At the r²SCAN level, orthorhombic BaSi2 (Pnma) (at 6 GPa) shows a lattice constant a of 8.572 Å, a lattice constant b of 6.487 Å, a lattice constant c of 11.12 Å, a density of 4.157 g/cm³, a mean distance to the nearest neighbour of 2.665 Å and a shortest distance from Ba to its first shell of neighbours of 3.260 Å. As measured, BaSi2 (Pnma) has a = 8.92, b = 6.75, c = 11.57 Å (diffraction, on the paper's own axes). As measured, BaSi2 (orthorhombic BaSi2 type, Pnma) at ambient pressure has a density of 3.54 g/cm³. At the HSE level, BiNbO4 (Cmc2_1) shows a lattice constant a of 3.892 Å, a lattice constant b of 15.15 Å, a lattice constant c of 5.659 Å, a density of 7.282 g/cm³, a mean distance to the nearest neighbour of 2.000 Å and a shortest distance from O to its first shell of neighbours of 1.832 Å. Experimentally, BiNbO4 (phase not stated) has a density of 7.297 g/cm³ (from XRD lattice parameters). According to r²SCAN, CdSnAsSb (Cc) (-1% uniaxial strain along [001]) has a lattice constant a of 9.003 Å, a lattice constant b of 9.034 Å, a lattice constant c of 7.564 Å, a density of 5.653 g/cm³, a mean distance to the nearest neighbour of 2.686 Å and a shortest distance from As to its first shell of neighbours of 2.633 Å. According to r²SCAN, MgCu7S5Se3 (P3m1) (+0.5% biaxial strain in the (0001) plane) has a lattice constant a of 3.759 Å, a lattice constant c of 24.82 Å, a density of 4.736 g/cm³, a mean distance to the nearest neighbour of 2.275 Å, a shortest distance from Se to its first shell of neighbours of 2.353 Å and a longest distance from Se to its first shell of neighbours of 2.483 Å. At the r²SCAN+rVV10 level, Mo4SSe3Te4 (Cm) (at 6 GPa) shows a lattice constant a of 26.41 Å, a lattice constant b of 3.340 Å, a lattice constant c of 5.776 Å, a density of 7.770 g/cm³, a mean distance to the nearest neighbour of 2.540 Å and a shortest distance from S to its first shell of neighbours of 2.388 Å. At the HSE level, Hg2Mg3SSe4 (R3m) (uniaxial strain ∥ [0001]: +0.8%) shows a lattice constant a of 4.232 Å, a lattice constant c of 52.07 Å, a density of 5.069 g/cm³, a mean distance to the nearest neighbour of 2.569 Å, a shortest distance from S to its first shell of neighbours of 2.454 Å and a longest distance from S to its first shell of neighbours of 2.584 Å. At the r²SCAN level, Pt4CuZn3 (I4/mmm) shows a lattice constant a of 4.016 Å, a lattice constant c of 13.90 Å, a density of 15.40 g/cm³ and a mean distance to the nearest neighbour of 2.652 Å. According to r²SCAN, CaO has a lattice constant a of 4.809 Å, a density of 3.349 g/cm³ and a mean distance to the nearest neighbour of 2.405 Å. In experiments on it, a = 4.81 Å (powder, X-ray diffraction) and the density is 3.32 g/cm³ (theoretical density). At the r²SCAN level, OsRuRh8 (P2/m) ((100) in-plane biaxial strain of -1%) shows a lattice constant a of 4.677 Å, a lattice constant b of 2.659 Å, a lattice constant c of 10.99 Å, a density of 13.68 g/cm³, a mean distance to the nearest neighbour of 2.649 Å and a shortest distance from Os to its first shell of neighbours of 2.643 Å. According to r²SCAN, Ni3Si4 (C2/m) ((010) in-plane biaxial strain of -1.2%) has a lattice constant a of 10.65 Å, a lattice constant b of 3.649 Å, a lattice constant c of 4.577 Å, a density of 5.559 g/cm³, a mean distance to the nearest neighbour of 2.290 Å and a shortest distance from Ni to its first shell of neighbours of 2.255 Å. At the HSE06+D3 level, NO2 (P-1) (pressurized to 3 GPa) shows a lattice constant a of 3.819 Å, a lattice constant b of 3.779 Å, a lattice constant c of 4.934 Å, a density of 2.252 g/cm³, a mean distance to the nearest neighbour of 1.187 Å and a shortest distance from O to its first shell of neighbours of 1.187 Å. When NO2 (solid, Im-3) at ambient pressure is measured, the density is 1.979 g/cm³ (78 K). According to r²SCAN, V3FeAl2C2 (P3m1) ((0001) in-plane biaxial strain of +1%) has a lattice constant a of 2.919 Å, a lattice constant c of 12.72 Å, a density of 5.071 g/cm³, a mean distance to the nearest neighbour of 2.167 Å, a shortest distance from C to its first shell of neighbours of 1.978 Å and a longest distance from C to its first shell of neighbours of 2.020 Å. According to r²SCAN, ZrCoGe (Pnma) ((001) in-plane biaxial strain of +1%) has a lattice constant a of 6.608 Å, a lattice constant b of 3.961 Å, a lattice constant c of 7.110 Å, a density of 7.950 g/cm³, a mean distance to the nearest neighbour of 2.508 Å and a shortest distance from Zr to its first shell of neighbours of 2.728 Å. At the GGA-PBEsol level, CoPdNi4 (C2/m) (uniaxial strain ∥ [100]: +1.5%) shows a lattice constant a of 10.95 Å, a lattice constant b of 2.519 Å, a lattice constant c of 5.026 Å, a density of 9.855 g/cm³, a mean distance to the nearest neighbour of 2.456 Å and a shortest distance from Pd to its first shell of neighbours of 2.513 Å. At the r²SCAN level, IrGa2O6 (Pnnm) (uniaxial strain ∥ [100]: +2%) shows a lattice constant a of 4.591 Å, a lattice constant b of 5.152 Å, a lattice constant c of 8.309 Å, a density of 7.228 g/cm³, a mean distance to the nearest neighbour of 1.933 Å and a shortest distance from Ir to its first shell of neighbours of 1.926 Å. According to r²SCAN, NbCr3Al2C2 (P3m1) has a lattice constant a of 2.905 Å, a lattice constant c of 12.97 Å, a density of 5.729 g/cm³, a mean distance to the nearest neighbour of 2.160 Å, a shortest distance from C to its first shell of neighbours of 1.945 Å and a longest distance from C to its first shell of neighbours of 2.175 Å. According to r²SCAN+D3(BJ), AuBF5 (P4/n) has a lattice constant a of 6.639 Å, a lattice constant c of 4.064 Å, a density of 5.612 g/cm³ and a mean distance to the nearest neighbour of 1.583 Å. According to r²SCAN, RuCuAl (Imma) (uniaxial strain ∥ [001]: +0.5%) has a lattice constant a of 4.637 Å, a lattice constant b of 5.011 Å, a lattice constant c of 6.681 Å, a density of 8.197 g/cm³, a mean distance to the nearest neighbour of 2.485 Å and a shortest distance from Ru to its first shell of neighbours of 2.748 Å. According to r²SCAN, Hf4CO (I41md) has a lattice constant a of 7.593 Å, a lattice constant c of 6.556 Å, a density of 13.04 g/cm³ and a mean distance to the nearest neighbour of 2.235 Å. At the HSE06+D3 level, N (Immm) (remark: doubtful: two programs disagree under rev-vdW-DF2) shows a lattice constant a of 3.643 Å and a lattice constant c of 5.006 Å. According to GGA-PBEsol, Ag4C4N4Te3S (Pm) has a lattice constant a of 7.423 Å, a lattice constant b of 4.481 Å, a lattice constant c of 11.54 Å, a density of 4.114 g/cm³, a mean distance to the nearest neighbour of 1.611 Å and a β of the conventional cell of 91.86 °. According to GGA-PBEsol, CsBe4As3 (P4/mmm) has a lattice constant a of 3.781 Å, a lattice constant c of 10.25 Å, a density of 4.462 g/cm³ and a mean distance to the nearest neighbour of 2.442 Å. According to rev-vdW-DF2, ZnCd2Sn3O6 (P4mm) has a lattice constant a of 4.009 Å, a lattice constant c of 12.84 Å, a density of 5.973 g/cm³, a mean distance to the nearest neighbour of 2.190 Å, a shortest distance from Sn to its first shell of neighbours of 2.243 Å and a longest distance from Sn to its first shell of neighbours of 2.339 Å. At the r²SCAN level, Zr9Pd11 (I4/m) shows a lattice constant a of 10.40 Å, a lattice constant c of 6.817 Å, a density of 8.974 g/cm³, a mean distance to the nearest neighbour of 2.771 Å, a shortest distance from Pd to its first shell of neighbours of 2.737 Å and a longest distance from Pd to its first shell of neighbours of 3.409 Å. Experiment gives Zr9Pd11 (I4/m) a = 10.31, c = 6.94 Å.